1. InBN2 (R3m), P = 4 GPa: GGA-PBE volume 10.5 A^3/atom
2. Ba-Sn compound Ba3Sn2 (P43212): PBE+D3(BJ) volume 39.8 A^3/atom
3. δ-Pd2Al3 (P-3m1): GGA-PBEsol volume 15.8 A^3/atom
4. SnGeSi2O8 (C2), [100] axis strained uniaxially by -1.6%: PBE+D3(BJ) volume 13.7 A^3/atom
5. AuGaSSe (I212121): SevenNet-0 (machine-learned potential) (remark: doubtful: it relaxed to a cell whose proportions differ from the given one's by over 8%) volume 23.2 A^3/atom
6. W-Co-Ni compound W4CoNi (R-3m), P = 9 GPa: GGA-PBEsol volume 14.9 A^3/atom
7. TaMoS3Se (P3m1), ε_biax = +0.8% in the (0001) plane: rev-vdW-DF2 volume 19.5 A^3/atom
8. Mg2SnSe2Te (P3m1), at 1.5 GPa: GGA-PBE volume 24.4 A^3/atom
9. ScGa2AlN4 (P-42m), +1% biaxial strain in the (001) plane: GGA-PBEsol volume 11.9 A^3/atom
10. monoclinic NiTi: GGA-PBEsol volume 13.3 A^3/atom [observed: volume 13.69 Å³/atom (diffraction)]
11. Y2Ga5BN8 (P3m1), at 9 GPa: PET-OMat-S (machine-learned potential) volume 11.9 A^3/atom
12. titanium zirconium nitride Ti2ZrN3 (P2/m): PET-MAD-S 1.6 (machine-learned potential) volume 10.5 A^3/atom
13. GeSi7 (Pm): MACE-MPA-0 (machine-learned potential) volume 20.8 A^3/atom
14. δ′-NbN: GGA-PBE volume 10.8 A^3/atom [observed: volume 10.55 Å³/atom (diffraction)]
15. Zr3TiO8 (P-43m): rigid-ion Morse (force field) volume 11.1 A^3/atom
16. Cd3ZnS4 (P-43m): PET-OMat-S (machine-learned potential) volume 24.5 A^3/atom
17. Zr2InC MAX phase, ε_biax = -1% in the (0001) plane: GGA-PBEsol volume 17.7 A^3/atom
18. strontium iron silicide SrFe3Si2 (Imma): GGA-PBE volume 15.1 A^3/atom
19. Au-Cu-Sn compound AuCu3Sn4 (C2), ε_biax = +0.5% in the (001) plane: r²SCAN volume 19.8 A^3/atom
20. cesium mercury sulfide Cs2HgS2 (Pbam): MACE-MPA-0 (machine-learned potential) volume 39.0 A^3/atom
21. Ni6CSi2 (P-62m): PET-OMat-S (machine-learned potential) volume 10.2 A^3/atom
22. SnCu3Hf4O12 (Im-3): MACE-MPA-0 (machine-learned potential) volume 11.9 A^3/atom
23. Mg2TiSiO6 (R3): GGA-PBE volume 9.8 A^3/atom
24. calcium titanium oxide CaTiO3 (P4mm): SCAN volume 11.7 A^3/atom [observed: CaTiO3 (Pnma): volume 11.18 Å³/atom (diffraction)]
25. Ca5OSe4 (I4/mmm): SevenNet-l3i5 (machine-learned potential) volume 24.4 A^3/atom
26. magnesium niobium oxide MgNb2O6 (P-421m), [110] axis strained uniaxially by +1.5%: GGA-PBE volume 11.9 A^3/atom [observed: unstrained MgNb2O6 (Pbcn): volume 11.31 Å³/atom (diffraction)]
27. ruthenium germanide RuGe (Pm-3m), [001] axis strained uniaxially by +2.4%: GGA-PBEsol volume 13.7 A^3/atom
28. SnSi3Ge4 (Amm2), P = 2 GPa: GFN1-xTB (tight binding) volume 23.5 A^3/atom
29. Sc-Ag compound ScAg2 (I4/mmm): GGA-PBEsol volume 18.1 A^3/atom
30. molybdenum niobium nitride MoNbN2 (P4/mmm): GGA-PBEsol volume 10.2 A^3/atom
31. Cu5Al3 (P-6m2): GGA-PBE volume 13.8 A^3/atom
32. SnSiGe2 (P-4m2), ε_biax = +1% in the (001) plane: PET-MAD-S 1.6 (machine-learned potential) volume 25.1 A^3/atom